GdAu2Si2 (I4/mmm): calculated and measured properties

Volume: lab: 18.30 Å³/atom (diffraction) | calculated: r²SCAN 18.54 Å³/atom; PBE 18.91 Å³/atom; PET-OMat-S (machine-learned potential) 18.97 Å³/atom; PBEsol 18.15 Å³/atom
Lattice constant c: lab: 10.165 Å (diffraction); 10.159 Å (ThCr2Si2 type, X-ray powder diffraction) | calculated: PBEsol 10.14 Å
Lattice constant a: lab: 4.244 Å (ThCr2Si2 type, X-ray powder diffraction); 4.243 Å (ThCr2Si2 type, X-ray powder diffraction) | calculated: PBEsol 4.229 Å